DFT results

Formula	Symmetry	Case	Theory	Remark	Result	observed
CsNdTe<sub>2</sub>	R-3m	-	PBEsol	not the ground state	lattice constant a 4.592 angstrom; c 26.31 angstrom; ρ 5.521 g cm⁻³; mean nearest-neighbour (NN) spacing 3.305 angstrom; smallest interatomic separation 3.150 angstrom	a = 4.614, c = 26.539 Å (single crystal, single-crystal X-ray diffraction)
In2SeS	P-6m2	Cd substituting for In (next to 1 In and 3 Se), 1 in 16	PBE+D3(BJ)	-	lattice constant a 3.967 angstrom; c 16.22 angstrom; average distance from the impurity site to the 4 nearest atoms 2.657 angstrom; ΔV/V (per-atom volumes) -0.535 %	-
anatase TiO2	I41/amd	-	PBEsol	-	lattice constant a 3.773 angstrom; c 9.563 angstrom; ρ 3.896 g cm⁻³; mean nearest-neighbour (NN) spacing 1.930 angstrom; average distance from Ti to its 6 nearest neighbors 1.948 angstrom	a = 3.78, c = 9.49 Å (anatase), density = 3.9 g/cm³ (anatase)
Sn2SeTe	R-3m	As substituting for Se, 1 in 7	PBEsol	-	lattice constant a 4.312 angstrom; c 21.25 angstrom; average distance from the impurity site to the 6 nearest atoms 2.894 angstrom; ΔV/V (per-atom volumes) -0.325 %	-